First-principles data

With PET-OMAD-S (machine-learned potential), we obtain for GeS (R3m) (remark: without LO-TO splitting) a highest optical phonon frequency at Γ of 177 cm-1.
Calculations on hexagonal GeNi₃Pd₃Si₂ (P6̄) ((0001) biaxial strain, ε = +1.5%) with PBE+rVV10L yield a density of states N(E) averaged over approximately EF ± 0.2 eV of 0.265 states/eV per atom.
With DFT (PBEsol), we obtain for tetragonal Al₂Bi₃O₉Ti (P4/mmm) (at 4 GPa) a cell volume per atom of 10.9 Å³ per atom.
With DFT (PBE), we obtain for tetragonal BaO₆PbTi₂ (P4/mmm) a cell volume per atom of 12.7 Å³ per atom.
Calculations on tetragonal zirconium silicon sulfide (P4/nmm) with MACE-MPA-0 (machine-learned potential) yield an incompressibility of 144 GPa. Measurements on it find a bulk modulus of 141 GPa (tetragonal PbFCl-type, high-pressure synchrotron XRD).
With DFT (PBEsol), we obtain for hexagonal SSeZn₂ (P6₃mc) (remark: without LO-TO splitting) a highest optical phonon frequency at Γ of 329 cm-1.
Calculations on tetragonal F₂Na₄Se₂Sr (P4/mmm) with PET-MAD-S 1.6+D3(BJ) (machine-learned potential) yield a lowest zone-centre optic mode frequency (negative when imaginary) of -26.19 cm-1.
With GFN1-xTB (tight binding), we obtain for trigonal Al₂As₂GaP (P3m1) (ε = +1.5% along [0001], all other strain components zero) a strain energy Es of 1.876 meV/atom and a uniaxial normal stress (compression negative) of 1.791 GPa.
Calculations on monoclinic Hf₃S₅Se₃Zr (Pm) (ε = +4.5% along [100], all other strain components zero) with PBE+D3(BJ) yield a harmonic mean of the directional hole effective masses of 0.296 m₀, a strain energy Es of 17.53 meV/atom and a uniaxial normal stress (compression negative) of 5.422 GPa.
Calculations on rhombohedral CdGeO₆SnZn (R3) with DFT (PBEsol) yield an E_f of -1.57 eV atom⁻¹.
Calculations on wurtzite zinc(II) sulfide with DFT (r2SCAN) yield a lowest zone-centre optic mode frequency (negative when imaginary) of 71.36 cm-1.
With MACE-MPA-0 (machine-learned potential), we obtain for LiFeS2 (P-3m1) a cell volume per atom of 14.3 Å³ per atom.
Calculations on hcp metallic silver ((0001) biaxial strain, ε = -1%) with PET-OMat-S (machine-learned potential) yield a lowest zone-centre optic mode frequency (negative when imaginary) of 65.32 cm-1.
With DFT (r2SCAN), we obtain for trigonal CoFeO₂ (P3̄m1) (remark: doubtful: it includes the strain energy of another functional's geometry) an energy relative to the P3m1 ordering of 11.70 meV/atom.
Calculations on orthorhombic IrPtW₂ (Pmm2) with MACE-MPA-0 (machine-learned potential) (remark: without LO-TO splitting) yield a highest optical phonon frequency at Γ of 152 cm-1.
Calculations on monoclinic AgBiHgS₃ (Cc) with DFT-LDA yield an E_f of -0.27 eV atom⁻¹.
Calculations on cubic perovskite lead titanium oxide with hybrid DFT (HSE06) yield a calculated lowest direct bandgap of 2.765 eV.
Calculations on tetragonal FeMnNi₆ (P4/mmm) (+1.2% [001] uniaxial strain) with DFT (PBE) yield a density of states N(E) averaged over approximately EF ± 0.2 eV of 0.729 states/eV per atom, a near-EF spin polarization of -42.67 %, a largest atomic spin magnetic moment of 3.343 Bohr magnetons, a strain energy Es of 0.821 meV/atom and a uniaxial normal stress (compression negative) of 1.977 GPa.
Calculations on trigonal AsClTi (P3m1) with PBE+D3(BJ) yield an elastic constant C13 of 10.30 GPa, an elastic constant C33 of 46.72 GPa and an elastic constant C44 of 13.41 GPa.
With PBE+D3(BJ), we obtain for MoSTe (R3m) (+1.5% biaxial strain in the (0001) plane) a lattice constant a of 3.372 angstrom, a lattice parameter c of 18.91 angstrom, a crystallographic density Dx of 6.837 g/cm3, a ⟨dNN⟩ of 2.524 angstrom, a minimum first-shell distance around Mo of 2.430 angstrom and a maximum first-shell Mo–neighbour separation r_max of 2.713 angstrom.
Calculations on LiNbO3-type manganese metatitanate with DFT (PBEsol) yield a calculated electronic band gap of 0.83 eV.
Calculations on monoclinic GeN₄Si₂ (Pm) (at 6 GPa) with DFT (PBE) yield a calculated electronic band gap of 4.01 eV.
Calculations on YScSi2O7 (C2) with rSCAN yield an effective mass of electrons of 1.93 m₀.
Calculations on CoTe (P63/mmc) (+0.75% biaxial strain in the (0001) plane) with DFT (PBE) yield a lattice constant a of 3.940 angstrom, a lattice parameter c of 5.269 angstrom, a crystallographic density Dx of 8.745 g/cm3, a ⟨dNN⟩ of 2.629 angstrom, a minimum first-shell distance around Te of 2.629 angstrom and a maximum first-shell Te–neighbour separation r_max of 2.629 angstrom. As measured, unstrained CoTe (B8, P63/mmc) has a density of 8.77 g/cm³. As measured, unstrained CoTe (NiAs type, P63/mmc) has a = 3.888, c = 5.378 Å (298 K).
With PET-OMat-S (machine-learned potential), we obtain for orthorhombic GeN₂Sn (Ima2) ((010) biaxial strain, ε = -1.5%) a cell volume per atom of 14.1 Å³ per atom.
Calculations on monoclinic Cu₇InO₄ (C2/m) with MACE-MPA-0 (machine-learned potential) yield a cell volume per atom of 14.4 Å³ per atom.
With DFT (PBE), we obtain for orthorhombic O₄PV (Cmcm) (remark: not the ground state; without LO-TO splitting) a highest optical phonon frequency at Γ of 1019 cm-1.
With MACE-MPA-0 (machine-learned potential), we obtain for hcp platinum ((0001) biaxial strain, ε = +3%) (remark: without LO-TO splitting) a highest optical phonon frequency at Γ of 152 cm-1.
With PBE+D3(BJ), we obtain for hexagonal MoS₂Se₂Ta (P6̄m2) a cell volume per atom of 19.2 Å³ per atom.
Calculations on rhombohedral LiNaNb₂O₆ (R3) ((112̄0) biaxial strain, ε = -1%) with DFT (PBEsol) (remark: doubtful) yield a harmonic mean of the directional hole effective masses of 2.718 m₀.
With DFT (PBEsol), we obtain for rhombohedral Al₄InP₅ (R3m) (+1% [0001] uniaxial strain) an average Poisson strain of -0.220 %.
Calculations on hexagonal Al₂Ni₇Si₂ (P6̄m2) with MACE-MPA-0 (machine-learned potential) yield a lowest zone-centre optic mode frequency (negative when imaginary) of 55.94 cm-1.